DFT results

We ran DFT (r2SCAN) on La on the Ba site (LaBa) in orthorhombic BaH2 (1/8 substitution) and found that its unit cell dimension a is 6.673 angstrom, its lattice constant b is 4.093 angstrom, its unit cell dimension c is 7.773 angstrom, its mean dopant-site bond length (CN = 9) is 2.520 angstrom and its volume change per atom is -4.000 %. When the (001) surface of Cr (Im-3m) (4.2 Å thick film) is calculated with DFT (r2SCAN) (remark: doubtful), the electron work function is 3.84 eV. As measured, Cr (Im-3m) has a work function of 4.5 eV. We ran PBE+D3(BJ) on neutral H in an interstitial position (H_{i}) in zinc-blende AlN (Al-rich environment, 54 atoms per supercell) (remark: doubtful: it includes the strain energy of another functional's geometry) and found that its defect formation enthalpy ΔHf is 3.03 eV. When the (100) surface of ordered Sn0.5Ge0.5O2 (Pmn21) (4.6 Å thick film) is calculated with DFT (PBE) (remark: doubtful: it includes the strain energy of another functional's geometry), the surface energy γ is 1.56 J m⁻². We ran DFT (LDA) on the (010) surface of SnS (Pnma) (4.0 Å thick film) and found that its electron affinity χ is 4.12 eV. When SnS (Pnma) is measured, the electron affinity is 3.65 eV (single crystal, 300 K, XPS and IPES). We ran DFT (PBE) on the (010) surface of FeNiB2 (Pmn21) (15.3 Å thick film) (remark: doubtful: it includes the strain energy of another functional's geometry) and found that its surface energy γ is 2.39 J m⁻². When the (110) surface of galena (PbS) (Fm-3m) (8.3 Å thick film) is calculated with DFT (PBEsol), the surface energy γ is 0.35 J m⁻². When Sr on the Na site (SrNa) in elpasolite Cs2NaLaCl6 (1/4 substitution) is calculated with PBEsol+D3(BJ) (remark: doubtful: the moment doesn't fit the electron count, so bands are partly filled on this k-mesh), the total spin magnetic moment of the cell is 0.562 μB and the largest atomic spin magnetic moment is 0.091 μB.